Simulation summary

When ordered CdS0.5Te0.5 (Cm, No. 8) ((010)-plane biaxial strain: +1%) is calculated with r2SCAN, the maximum first-shell bond length around cadmium is 2.861 Å and the (010) out-of-plane strain is -0.925 %.
We ran PBEsol on lanthanum lutetium oxide (P2_1/m, No. 11) ((100)-plane biaxial strain: +1.2%) and found that its theoretical Eg is 3.79 eV. In experiments on unstrained LaLuO3 (perovskite, Pnma), the optical gap is 5.6 eV.
We ran PBE+U on an ultrathin sheet of nickel(II) chloride (biaxial strain ε∥ = +2.4%) and found that its net magnetization is 0.67 Bohr magnetons per atom.
We ran PBE+D3(BJ) on Ti2Cl3I3 (Amm2) (+1% uniaxial strain along [100]) (remark: doubtful) and found that its density of states N(E) averaged over approximately EF ± 0.2 eV is 0.560 states/eV per atom and its spin polarisation in the vicinity of the Fermi level is 46.12 %.
When PbZnS2 (P-6m2, No. 187) (under an applied pressure of 1 GPa) is calculated with PBE0@PBE, the theoretical Eg is 2.31 eV.
We ran LDA on InAl5N6 (P3m1) (on the lattice of InGa5N6) and found that its CBM effective mass is 0.31 mₑ.
When GaB2N2P (Cm, No. 8) (under an applied pressure of 5 GPa) is calculated with rev-vdW-DF2, the average volume per atom is 11.7 A^3/atom.
We ran r2SCAN on Pb3HfNb2O9 (P4/mmm, No. 123) (under an applied pressure of 10 GPa) and found that its theoretical Eg is 0.00 eV.
We ran PBE on Dy2FeRh2Sn5 (Cmc2_1, No. 36) and found that its ΔHf is -0.53 eV atom⁻¹.
We ran SevenNet-0 (machine-learned potential) on YPb3 (Pm-3m, No. 221) and found that its bulk modulus B0 is 50 GPa.
When Cd2ZnS3 (Imm2, No. 44) (under an applied pressure of 3 GPa) is calculated with Stillinger-Weber (force field), the average volume per atom is 22.1 A^3/atom.
When Cs4BiNbBr12 (R-3m, No. 166) (using the Cs4BiNbI12 cell parameters) is calculated with r2SCAN, the hole eff. mass (directional harmonic avg.) is 3.382 mₑ.
We ran PBE+D3(BJ) on wurtzite ZnTe (P63mc) and found that its theoretical Eg (direct) is 1.323 eV. Measurements on ZnTe (P63mc) find a band gap of 2.3 eV (nanostructure, micro-photoluminescence of single nanowires at room temperature).
When BaPbHf2O6 (P4/mmm, No. 123) ((001)-plane biaxial strain: -2%) is calculated with LDA, the CBM effective mass is 0.76 mₑ.
When ordered HfSnS3.5Se0.5 (Cm, No. 8) ((001)-plane biaxial strain: -2%) is calculated with SevenNet-0 (machine-learned potential), the E_strain is 4.944 meV atom⁻¹ and the direction-averaged in-plane stress σip (positive for tension) is -1.692 GPa.
When germanium diselenide (I-42d, No. 122) is calculated with PET-OMat-S (machine-learned potential), the average volume per atom is 30.0 A^3/atom.